Calculated properties

1. Ru2RhCo4Ni (#123): r2SCAN net magnetic moment μ 1.59 Bohr magnetons per atom
2. stannite Cu2ZnSiS4, (110) biaxial strain, ε = +0.8%: r2SCAN mean atomic volume 18.1 Å³/atom; vs measured: unstrained Cu2ZnSiS4 (Pmn21): volume = 18.26 Å³/atom (296 K, diffraction)